Simulation summary

rhombohedral LiAlSe2 (R-3m, rhombohedral)
functional: PBE+D3(BJ)
theoretical band gap: 1.46 eV
lab value: LiAlSe2 (Pna21): band gap 3.6 eV (powder, optical band gap)